First-principles data

According to r2SCAN+U, CoSnTa2O8 in Immm (remark: without LO-TO splitting) has a maximum zone-center phonon frequency (no LO-TO splitting) of 822 cm^-1. At the r2SCANh level, orthorhombic perovskite CdTiO<sub>3</sub> in No. 62 (remark: without LO-TO splitting) shows a maximum zone-center phonon frequency (no LO-TO splitting) of 799 cm^-1. Measurements on CdTiO3 (R-3) find a highest zone-centre phonon of 694 cm⁻¹ (powder, Raman spectroscopy). According to r2SCANh, HfW<sub>2</sub>O<sub>8</sub> in No. 15 (remark: without LO-TO splitting) has a maximum zone-center phonon frequency (no LO-TO splitting) of 987 cm^-1. At the r2SCAN level, layered perovskite La<sub>2</sub>Ag<sub>2</sub>Ti<sub>3</sub>O<sub>10</sub> (remark: without LO-TO splitting) shows a maximum zone-center phonon frequency (no LO-TO splitting) of 866 cm^-1. According to HSE06+D3, As2Te2Se in R-3m (remark: without LO-TO splitting) has a maximum zone-center phonon frequency (no LO-TO splitting) of 237 cm^-1. According to r2SCAN+U, NaFePO4 in P21/c (remark: without LO-TO splitting) has a maximum zone-center phonon frequency (no LO-TO splitting) of 1137 cm^-1. At the r2SCAN level, NiTaVO6 in C2/m (remark: without LO-TO splitting) shows a maximum zone-center phonon frequency (no LO-TO splitting) of 885 cm^-1. According to HSE06, calcite-type TmBO<sub>3</sub> (remark: without LO-TO splitting) has a maximum zone-center phonon frequency (no LO-TO splitting) of 1268 cm^-1. According to r2SCAN, ZnSiO<sub>3</sub> in No. 161 (remark: without LO-TO splitting) has a maximum zone-center phonon frequency (no LO-TO splitting) of 842 cm^-1. According to r2SCAN+U, Na14Cu7Ti5Sn2O28 in C2/m (remark: without LO-TO splitting) has a maximum zone-center phonon frequency (no LO-TO splitting) of 659 cm^-1. At the HSE06 level, MoB<sub>2</sub>O<sub>6</sub> in No. 5 (remark: without LO-TO splitting) shows a maximum zone-center phonon frequency (no LO-TO splitting) of 1485 cm^-1. According to r2SCAN, Li<sub>2</sub>HfWN<sub>4</sub> in No. 7 (remark: without LO-TO splitting) has a maximum zone-center phonon frequency (no LO-TO splitting) of 915 cm^-1. According to HSEsol, MgGa<sub>2</sub>SiAs<sub>4</sub> in No. 121 (remark: without LO-TO splitting) has a maximum zone-center phonon frequency (no LO-TO splitting) of 401 cm^-1. According to r2SCANh, BaZrSb<sub>2</sub>O<sub>6</sub> in No. 164 (remark: without LO-TO splitting) has a maximum zone-center phonon frequency (no LO-TO splitting) of 881 cm^-1. At the HSE06+D3 level, CuScTe<sub>2</sub> in No. 122 (remark: without LO-TO splitting) shows a maximum zone-center phonon frequency (no LO-TO splitting) of 259 cm^-1. According to r2SCANh, Zn3Te2S in P21 (remark: without LO-TO splitting) has a maximum zone-center phonon frequency (no LO-TO splitting) of 301 cm^-1.